InPdZr$_{6}$ in Pm$\bar{3}$ | HSE12 | softest optical mode frequency at q = 0 (negative if unstable) 92.83 1/cm
SnMg$_{2}$SiN$_{4}$ in I$\bar{4}$2m, at p = 20 GPa | PBEsol+D3(BJ) | theoretical E$_{gap}$ 1.92 eV
SnMgAgNaS$_{4}$ in I$\bar{4}$ | r²SCAN (remark: doubtful) | hole effective mass m$_{h}$* harmonically averaged over directions 1.363 m₀
Zn$_{4}$S$_{2}$SeTe in I$\bar{4}$ | PET-MAD-S 1.6 (machine-learned potential) | heat of formation -0.85 eV/atom
half-Heusler MgLiSb in F$\bar{4}$3m | PET-OMAD-S (machine-learned potential) | K$_{0}$ 37 GPa
Ba2MgAu in P4/mmm | r²SCAN | bulk resistivity × MFP, basal plane 14.27 10⁻¹⁶ Ω m² | bulk resistivity × MFP, c direction 15.61 10⁻¹⁶ Ω m²
PbSiCSn in P3m1 | HISS | theoretical E$_{gap}$ 0.00 eV
SnCdGe$_{2}$O$_{6}$ in R3 | rVV10 (remark: doubtful: it relaxed to a cell whose proportions differ from the given one's by over 8%) | average electron effective mass 0.86 m₀
TiHfZn$_{2}$O$_{6}$ in R3 | r²SCAN+rVV10 | heat of formation -2.80 eV/atom
ZnFe$_{6}$Si in P4/mmm | HISS | V/N 12.7 Å³ per atom
Hf5Pt3 in P-4m2, +1% uniaxial strain along [001] | r²SCAN | softest optical mode frequency at q = 0 (negative if unstable) 60.66 1/cm
ordered Mg$_{0.2}$Zn$_{0.8}$O in I$\bar{4}$m2 | r²SCAN (remark: without LO-TO splitting) | highest optical phonon frequency at Γ 624 1/cm
Al$_{3}$InP$_{3}$Sb in P3m1 | PET-OMat-S (machine-learned potential) | V/N 24.4 Å³ per atom
HgPd$_{3}$O$_{6}$ in Cmmm, lattice parameters set to Pd$_{3}$ZnO$_{6}$ values | PBEsol | density of states N(E) averaged over approximately E$_{F}$ ± 0.2 eV 0.204 states/eV per atom
InScRb$_{2}$Br$_{6}$ in R$\bar{3}$ | r²SCAN | V/N 36.8 Å³ per atom
CrPbF$_{6}$ in R$\bar{3}$ | SevenNet-0 (machine-learned potential) (remark: doubtful: it relaxed to a cell whose proportions differ from the given one's by over 8%) | C$_{44}$ 17.68 GPa | Poisson's ratio ν$_{H}$ in the Hill approximation -0.003 | polycrystalline longitudinal elastic wave velocity v$_{l}$ 2.294 km s⁻¹ | transverse elastic wave velocity in the polycrystal 1.625 km s⁻¹ | elastic Debye temperature θ$_{D}$ 200.2 K
NaAuC2 in P4/mmm | RPA@r²SCAN | heat of formation 0.20 eV/atom
Cu3Au-type Pt$_{3}$Hf, under biaxial strain of -1.5% in the (001) plane | SevenNet-0 (machine-learned potential) | V/N 16.3 Å³ per atom [experiment: unstrained Pt3Hf (P63/mmc): volume 15.83 Å³/atom (diffraction)]
ordered In$_{0.5}$Al$_{0.5}$Se in P$\bar{1}$, lattice parameters set to InAlS$_{2}$ values | HSE06 | theoretical E$_{gap}$ 0.00 eV
GaRhRuZr in F$\bar{4}$3m | HSE06 | K$_{0}$ 212 GPa
ordered TiTa$_{2.5}$Nb$_{0.5}$ in I4/mmm | PET-OMAD-S (machine-learned potential) | V/N 17.3 Å³ per atom
Sc$_{2}$PN in P4/mmm | PBEsol | V/N 14.8 Å³ per atom
InPtCa$_{2}$N in P4/mmm | PBEsol | heat of formation -0.58 eV/atom
CdPb$_{3}$Te$_{4}$ in Pmmm, under biaxial strain of -1% in the (001) plane | r²SCAN | distance from Cd to its farthest first-shell neighbor 3.206 Å | (001) out-of-plane strain 0.694 %